Crystal & Space group & System & Functional & Result & expt. \\
\hline
C$_{12}$H$_{12}$N$_2$Te$_2$ & P-1 & - & r2SCAN+D3(BJ) & unit-cell parameter a 6.706 Å; b-axis lattice constant 7.487 Å; unit-cell edge length c 7.691 Å; crystallographic density D$_x$ 2.310 g/cm³; nearest-neighbor distance averaged over all atoms 1.218 Å; minimum first-shell distance around C 1.082 Å & - \\
Li2AgTaSeS3 & Cm & Cm order with 100% unlike pairs & GGA-PBEsol & unit-cell parameter a 8.525 Å; b-axis lattice constant 8.758 Å; unit-cell edge length c 5.856 Å; crystallographic density D$_x$ 3.631 g/cm³; nearest-neighbor distance averaged over all atoms 2.377 Å & - \\
VTiTaO6 & P42nm & - & r²SCAN & unit-cell parameter a 4.658 Å; unit-cell edge length c 9.020 Å; crystallographic density D$_x$ 6.378 g/cm³; nearest-neighbor distance averaged over all atoms 1.971 Å & - \\
Hf$_2$SnS$_5$Te & P3m1 & (0001) in-plane biaxial strain of +4.5% & r2SCAN+D3(BJ) & unit-cell parameter a 3.849 Å; unit-cell edge length c 17.72 Å; crystallographic density D$_x$ 5.578 g/cm³; nearest-neighbor distance averaged over all atoms 2.624 Å; minimum first-shell distance around S 2.546 Å; d$_{max}$ from S to its first coordination shell 2.625 Å & - \\
Li$_2$CdSiTe$_4$ & I-42m & uniaxially strained by -0.75% along [001] & HSE & unit-cell parameter a 6.226 Å; unit-cell edge length c 12.53 Å; crystallographic density D$_x$ 4.545 g/cm³; nearest-neighbor distance averaged over all atoms 2.613 Å; minimum first-shell distance around Li 2.720 Å; d$_{max}$ from Li to its first coordination shell 2.720 Å & - \\
B-Ta$_2$O$_5$ & C2/c & uniaxially strained by +1.5% along [100] & HSE & unit-cell parameter a 13.01 Å; b-axis lattice constant 4.853 Å; unit-cell edge length c 5.519 Å; crystallographic density D$_x$ 8.670 g/cm³; nearest-neighbor distance averaged over all atoms 1.896 Å; minimum first-shell distance around Ta 1.840 Å & Ta2O5 (C2/c): a = 12.785, b = 4.854, c = 5.528 Å (X-ray powder diffraction, on the paper's own axes); unstrained Ta2O5 (α, orthorhombic (low)): density = 8.3 g/cm³ \\
Co3RuAg6Cu6 & Pm & - & GGA-PBEsol & unit-cell parameter a 4.638 Å; b-axis lattice constant 2.657 Å; unit-cell edge length c 17.50 Å; crystallographic density D$_x$ 10.10 g/cm³; nearest-neighbor distance averaged over all atoms 2.600 Å; β (conventional cell) 95.05 ° & - \\
Ga$_6$TeSe$_2$S$_3$ & P3m1 & - & HSE06+D3 & unit-cell parameter a 3.727 Å; unit-cell edge length c 24.32 Å; crystallographic density D$_x$ 4.541 g/cm³; nearest-neighbor distance averaged over all atoms 2.418 Å; minimum first-shell distance around Te 2.576 Å; d$_{max}$ from Te to its first coordination shell 2.576 Å & - \\
Ta$_4$CoCu$_3$Al$_4$ & Amm2 & external pressure of 10 GPa & r²SCAN & unit-cell parameter a 7.893 Å; b-axis lattice constant 4.932 Å; unit-cell edge length c 8.348 Å; crystallographic density D$_x$ 11.05 g/cm³; nearest-neighbor distance averaged over all atoms 2.501 Å & - \\
orthorhombic Rh$_2$USi$_2$ & Fmmm, No. 69 & - & GGA-PBEsol & unit-cell parameter a 5.611 Å; b-axis lattice constant 5.615 Å; unit-cell edge length c 9.983 Å; crystallographic density D$_x$ 10.56 g/cm³; nearest-neighbor distance averaged over all atoms 2.493 Å; minimum first-shell distance around Si 2.323 Å & - \\
C$_4$H$_6$N$_4$O$_3$S$_2$ & P-1 & external pressure of 2 GPa & HSE06+D3 & unit-cell parameter a 5.106 Å; b-axis lattice constant 8.639 Å; unit-cell edge length c 8.968 Å; crystallographic density D$_x$ 2.000 g/cm³; nearest-neighbor distance averaged over all atoms 1.219 Å; minimum first-shell distance around H 1.021 Å & C4H6N4O3S2 (P-1): a = 5.318, b = 9.065, c = 9.43 Å (single crystal, single-crystal X-ray diffraction, on the paper's own axes) \\
MoVTe$_4$ & P-3m1 & (0001) in-plane biaxial strain of +1% & r2SCAN+rVV10 & unit-cell parameter a 3.613 Å; unit-cell edge length c 28.03 Å; crystallographic density D$_x$ 6.889 g/cm³; nearest-neighbor distance averaged over all atoms 2.725 Å; minimum first-shell distance around Mo 2.737 Å; d$_{max}$ from Mo to its first coordination shell 2.738 Å & - \\